First-principles data

In experiments on unstrained ZnSe0.5Te0.5 (alloy, F-43m), the band gap is 2.12 eV. We ran HSE06@PBE on Zn2SeTe [No. 3] (+2.4% (100) biaxial strain) and found that its calculated lowest direct bandgap is 1.292 eV.
When MgTa2O6 (P42/mnm) is measured, the optical gap is 4.28 eV (at an unstated temperature, from the absorption edge in transmission, on a single crystal). When MgTa2O6 [No. 113] is calculated with HSE06@PBE, the calculated lowest direct bandgap is 5.247 eV.
When InGaAlSb3 [No. 8] is calculated with r²SCAN, the calculated lowest direct bandgap is 0.668 eV.
When Cu2AlGaS4 [No. 82] is calculated with LDA, the calculated lowest direct bandgap is 1.082 eV.